DFT results

MACE-MPA-0 (machine-learned potential) run on Ta3Ru2Al [P4/mmm] finished: bulk modulus K = 188 GPa
PET-OMAD-S (machine-learned potential) run on LuCo₃B₂ [P6/mmm] finished: bulk modulus K = 218 GPa
DFT-PBEsol run on ZnAlInSe₄ [I-4] finished: bulk modulus K = 39 GPa
EAM (force field) run on TaMo₂ [I4/mmm] finished: bulk modulus K = 238 GPa
PET-OMAD-S (machine-learned potential) run on cubic AlP finished: bulk modulus K = 83 GPa; vs observed: bulk modulus 95 GPa
DFT-PBE run on β-Mg₃As₂ finished: bulk modulus K = 53 GPa
GFN1-xTB (tight binding) run on ordered In₀.₅Ga₀.₅As₀.₅P₁.₅ [P3m1] finished: bulk modulus K = 62 GPa
DFT-PBEsol run on NaYS2 [R-3m], at 0.5 GPa finished: bulk modulus K = 51 GPa
DFT-PBEsol run on SrAlSiH [P3m1] finished: bulk modulus K = 55 GPa
DFT-PBEsol run on alpha-CsCl [Pm-3m] finished: bulk modulus K = 19 GPa; vs observed: bulk modulus 17.1 GPa (isothermal, static compression)
PET-MAD-S 1.6 (machine-learned potential) run on Ti₃WAl₂C₂ [P3m1] finished: bulk modulus K = 148 GPa
DFT-PBEsol run on IrPd3 [Pm-3m] finished: bulk modulus K = 249 GPa
DFT-PBEsol run on ordered ZnSe₀.₇₅S₀.₂₅ [P-43m] finished: bulk modulus K = 68 GPa
DFT (LDA) run on ordered Cs₀.₂₅Rb₀.₇₅F [Pm-3m] finished: bulk modulus K = 37 GPa
DFT-PBEsol run on AuCu3-type YIn3 [Pm-3m], on the lattice of YSn3 finished: bulk modulus K = 49 GPa
DFT-PBEsol run on Heusler ZrNi₂In finished: bulk modulus K = 157 GPa
DFT-PBEsol run on zinc-blende CdTe [F-43m] finished: bulk modulus K = 42 GPa; vs observed: bulk modulus 42 GPa (cubic ZnS type, mean cation polyhedral modulus, equals crystal's by symmetry)
PET-OMAD-S (machine-learned potential) run on Ga₂AlP₂As [I-4m2] finished: bulk modulus K = 75 GPa
PET-OMAD-S (machine-learned potential) run on TaP [P-6m2] finished: bulk modulus K = 198 GPa; vs observed: TaP (I41md): bulk modulus 225 GPa (synchrotron XRD in a diamond anvil cell)
DFT (LDA) run on LiAu3 [Pm-3m] finished: bulk modulus K = 145 GPa
DFT-PBEsol run on ordered CuBr₀.₇₅Cl₀.₂₅ [P-43m] finished: bulk modulus K = 56 GPa
SevenNet-l3i5 (machine-learned potential) run on Ti₂HfCN₂ [I4mm] finished: bulk modulus K = 257 GPa
PET-OMAD-S (machine-learned potential) run on NaLi₂Rh₃O₆ [C2/m] finished: bulk modulus K = 125 GPa
PET-OMAD-S (machine-learned potential) run on BaSn [Cmcm] finished: bulk modulus K = 26 GPa